DFT results

formula  symmetry  system  expt.  functional  remark  result
HfSn₂S₅Se  -  two-dimensional (2D) nanosheet, strained +2.4% along both in-plane axes  -  GGA-PBE  -  ionization potential 6.28 eV
VAl  P6̄m2  -  -  LAK  -  electronic DOS in a window of about ±0.2 eV centered on the Fermi energy 0.565 states/eV per atom; mean carrier speed at the Fermi energy 3.871 10⁵ m/s
TaNbW2S8  P-6m2  -  -  DFT-LDA  -  electronic DOS in a window of about ±0.4 eV centered on the Fermi energy 0.337 states/eV per atom
CsO  Immm  -1% biaxial strain in the (100) plane  -  vdW-DF-C09  -  calculated lowest direct band-gap energy E_dir 2.050 eV
C15 CaAl2  Fd-3m  -  Young's modulus 85.5 GPa (nanoindentation), C11 97 GPa  GGA-PBEsol  -  electronic DOS in a window of about ±0.2 eV centered on the Fermi energy 0.469 states/eV per atom; G_H 45.02 GPa; modulus of elasticity (Hill average) 107.8 GPa; C11 118.1 GPa; C12 29.88 GPa; C44 45.64 GPa
Ni2In3  P-3m1  at 8 GPa  Ni2In3 (P-3m1) at ambient pressure: volume 17.65 Å³/atom (diffraction)  PET-OMAD-S (machine-learned potential)  -  cell volume per atom 16.3 Å3/atom
MnGa2O4  Fd-3m  -  -  DFT-LDA  -  net spin moment 0.00 μ_B/atom
TiO₂-B  -  -3% axial strain in the [010] direction  unstrained TiO2 (anatase, I41/amd): electron mass 1 m_e (approximate)  GFN1-xTB (tight binding)  doubtful  electron effective mass 2.40 mₑ
Ca₂V₂CrO₈  C2/m  -  -  r²SCAN  -  maximum local spin moment 2.820 μ_B
TaNbV₂N₄  Pmm2  +3% biaxial strain in (001), no Poisson relaxation  -  GGA-PBEsol  -  elastic strain energy 44.24 meV per atom; average of the two in-plane principal stresses (tension taken as positive) 23.31 GPa
Mg2SiGeO6  R3  -  -  GGA-PBE  -  calculated lowest direct band-gap energy E_dir 4.569 eV
Sc3GaN4  R-3m  -  -  DFT-LDA  -  electron effective mass 0.33 mₑ
beta-InSe  -  P = 1 GPa  -  PBE+D4  -  minimum optical phonon frequency ω_min at the Γ point (imaginary modes negative) 17.58 cm⁻¹
t-LaNbO₄  -  (001) plane strained biaxially by -0.75%  unstrained LaNbO4 (monoclinic fergusonite, C2/c): band gap 4.35 eV (powder, UV-vis diffuse reflectance)  GGA-PBE  -  calculated lowest direct band-gap energy E_dir 4.256 eV
TiWCN  R3m  -  -  SevenNet-l3i5 (machine-learned potential)  -  bulk modulus K 329 GPa
MgZnO₂  P3m1  -  MgZnO2 (alloy, P63mc): band gap 4.5 eV (film)  GW (G0W0@PBE)  -  calculated lowest direct band-gap energy E_dir 3.268 eV